| Formula | Space group | Case | Method | Remark | Result | expt. |
|---|---|---|---|---|---|---|
| CoRuCu10 | Pm | - | HSE | doubtful | net spin moment 0.25 μB/atom | - |
| CO2 | Fm-3m | - | DFT-LDA | - | mean atomic volume 7.0 Å³/atom | CO2 (Pa-3): volume 14.82 Å³/atom (150 K, diffraction) |
| Ca2LaBiO6 | R-3 | - | TM | doubtful | electron band mass 0.62 mₑ | - |
| PuIn2 | Cmmm | +1.5% biaxial strain in the (100) plane | HSEsol | not the ground state | net spin moment 0.00 μB/atom | - |
| MnOs6Ga | P-6m2 | - | r²SCAN | - | mass density 19.27 g cm⁻³; mean distance to the closest neighbouring atom 2.625 Å; lattice parameter along the a axis 5.436 Å; c lattice constant 4.263 Å; mean Os-site bond distance (CN = 12) 2.686 Å | - |
| C16H12N8Se2 | P-1 | at 4.5 GPa | HSE06+D3 | - | maximum distance from H to its first-shell neighbors 1.081 Å; ΔV/V0 -18.19 % | - |
| BaRu2GeP | I4mm | - | BLYP | doubtful: it includes the strain energy of another functional's geometry | E_f -0.66 eV/atom | - |
| B20 MnSi | - | +1% biaxial strain in the (110) plane, other dimensions held | r²SCAN | - | theoretical bandgap energy 0.00 eV | unstrained MnSi (P213): band gap 0 eV (a metal, no gap) |
| TaPt4Ni4 | I4/mmm | - | EAM (force field) | - | bulk modulus B0 214 GPa | - |
| Bi2YS4Cl | C2/m | at 1.5 GPa | GGA-PBEsol | - | orientationally averaged effective hole mass (harmonic average) 0.692 mₑ | - |
| AlNbO4 | Cmcm | on the lattice of AlVO4 | SevenNet-l3i5 (machine-learned potential) | - | bulk modulus B0 109 GPa | - |
| Sm2ZnSi | P4/mmm | - | GGA-PBEsol | - | mean atomic volume 22.8 Å³/atom | - |